Q: What does DFT (PBEsol) give for Mo2N3Ta [P-3m1] (pressurized to 9 GPa)?
A: The density of electronic states g(E) within roughly 0.2 eV on either side of the Fermi level is 0.540 states/eV per atom.

Task: estimate the DFT (PBE) result for TiN (titanium(III) nitride) [Fm-3m] (same cell size and shape as ZrN).
Answer: density of electronic states g(E) within roughly 0.2 eV on either side of the Fermi level 0.613 states/eV per atom and ⟨vF⟩ 5.258 10⁵ m/s

Q: What does DFT (PBEsol) give for BrGa2P [P4/mmm]?
A: The density of electronic states g(E) within roughly 0.2 eV on either side of the Fermi level is 0.336 states/eV per atom and the ⟨vF⟩ is 7.520 10⁵ m/s.

Q: What does LAK give for Hf2Ti2VN5 [C2/m]?
A: The density of electronic states g(E) within roughly 0.2 eV on either side of the Fermi level is 0.333 states/eV per atom.

Q: What does DFT (PBEsol) give for CuIn [R-3m] (pressurized to 10 GPa)?
A: The density of electronic states g(E) within roughly 0.2 eV on either side of the Fermi level is 0.337 states/eV per atom and the ⟨vF⟩ is 11.76 10⁵ m/s.

Task: estimate the DFT (PBE) result for Mo2Ta [Fmmm] (same cell size and shape as WMo2).
Answer: density of electronic states g(E) within roughly 0.2 eV on either side of the Fermi level 0.511 states/eV per atom and ⟨vF⟩ 7.732 10⁵ m/s

Q: What does DFT (PBE) give for CdO2Zn [P4/mmm] (pressurized to 6 GPa)?
A: The density of electronic states g(E) within roughly 0.2 eV on either side of the Fermi level is 0.075 states/eV per atom.

Q: What does DFT (PBEsol) give for YS (yttrium monosulphide) [Fm-3m] (same cell size and shape as YSe)?
A: The density of electronic states g(E) within roughly 0.2 eV on either side of the Fermi level is 0.516 states/eV per atom, the ⟨vF⟩ is 7.837 10⁵ m/s, the isotropically averaged Drude plasma energy is 6.261 eV and the (ρλ)_avg over directions is 10.75 10⁻¹⁶ Ω m².

Task: estimate the DFT (PBE) result for Ag3In4Sb [Pm] (+1.5% shear strain between [100] and [010]).
Answer: density of electronic states g(E) within roughly 0.2 eV on either side of the Fermi level 0.362 states/eV per atom

Q: What does PBE+D3(BJ) give for Cu4InBi [P-6m2]?
A: The density of electronic states g(E) within roughly 0.2 eV on either side of the Fermi level is 0.320 states/eV per atom.

Q: What does DFT (PBEsol) give for BaGdSi4 [Immm] ((010) biaxial strain, ε = +1%)?
A: The density of electronic states g(E) within roughly 0.2 eV on either side of the Fermi level is 0.521 states/eV per atom, the spin polarization P close to the Fermi level is -20.15 %, the largest single-site spin moment (m_max) is 6.742 Bohr magnetons, the E(ε) − E(0) is 1.833 meV/atom and the direction-averaged in-plane stress σip (positive for tension) is 1.340 GPa.

Q: What does DFT (PBE) give for Lu3Sc5Se [P-62m] (same cell size and shape as Lu3Sc5Te)?
A: The density of electronic states g(E) within roughly 0.2 eV on either side of the Fermi level is 1.292 states/eV per atom.

Q: What does r2SCAN meta-GGA give for MoRu3 [P-6m2]?
A: The density of electronic states g(E) within roughly 0.2 eV on either side of the Fermi level is 0.935 states/eV per atom and the ⟨vF⟩ is 4.849 10⁵ m/s.

Q: What does DFT (PBEsol) give for Fe4Co3Pt [Cmmm] (+2% uniaxial strain along [010], other dimensions held)?
A: The density of electronic states g(E) within roughly 0.2 eV on either side of the Fermi level is 0.884 states/eV per atom, the spin polarization P close to the Fermi level is -60.02 %, the largest single-site spin moment (m_max) is 2.747 Bohr magnetons, the E(ε) − E(0) is 4.569 meV/atom and the axial stress under uniaxial loading (tensile positive) is 6.062 GPa.

Q: What does DFT (PBEsol) give for MoPt2W [Pm] (+4.5% uniaxial deformation along [001], cell otherwise fixed)?
A: The density of electronic states g(E) within roughly 0.2 eV on either side of the Fermi level is 0.795 states/eV per atom, the E(ε) − E(0) is 38.56 meV/atom and the axial stress under uniaxial loading (tensile positive) is 16.67 GPa.

Task: estimate the DFT (PBEsol) result for C2TaTi [Pmmn] (+4.5% shear, axes [001] and [100]).
Answer: density of electronic states g(E) within roughly 0.2 eV on either side of the Fermi level 0.300 states/eV per atom, E(ε) − E(0) 17.76 meV/atom and shear stress 11.97 GPa

Task: estimate the LAK result for MoZrN2 [P-6m2] (on the lattice of HfZrN2).
Answer: density of electronic states g(E) within roughly 0.2 eV on either side of the Fermi level 0.704 states/eV per atom and ⟨vF⟩ 2.921 10⁵ m/s

Q: What does DFT (PBEsol) give for C5Ta3VW [Imm2]?
A: The density of electronic states g(E) within roughly 0.2 eV on either side of the Fermi level is 0.445 states/eV per atom.

Q: What does DFT-LDA give for Cl3FeRb [P63/mmc] ((0001) biaxial strain, ε = +1%)?
A: The density of electronic states g(E) within roughly 0.2 eV on either side of the Fermi level is 1.154 states/eV per atom, the spin polarization P close to the Fermi level is -100 % and the largest single-site spin moment (m_max) is 3.416 Bohr magnetons.
In experiments on unstrained Cl3FeRb (P63/mmc), the ordered moment is 2 μB (for Fe, 1.6 K, neutron powder diffraction).

Task: estimate the vdW-DF-C09 result for HfN2Zr [P4/nmm] (+1.2% shear, axes [100] and [001]).
Answer: density of electronic states g(E) within roughly 0.2 eV on either side of the Fermi level 0.296 states/eV per atom

Q: What does DFT (PBEsol) give for Sn (elemental tin) [I-43d]?
A: The density of electronic states g(E) within roughly 0.2 eV on either side of the Fermi level is 0.576 states/eV per atom.

Q: What does DFT (PBE) give for PdNiGeSi [P21/m] (+1.5% biaxial strain in the (001) plane)?
A: The density of electronic states g(E) within roughly 0.2 eV on either side of the Fermi level is 0.352 states/eV per atom, the E(ε) − E(0) is 3.658 meV/atom and the direction-averaged in-plane stress σip (positive for tension) is 2.757 GPa.

Task: estimate the DFT (PBEsol) result for Si4TiZr [F222].
Answer: density of electronic states g(E) within roughly 0.2 eV on either side of the Fermi level 0.351 states/eV per atom

Task: estimate the DFT (PBE) result for B4Ta3Ti [Pm-3m] (same cell size and shape as Ta3TiC4).
Answer: density of electronic states g(E) within roughly 0.2 eV on either side of the Fermi level 0.217 states/eV per atom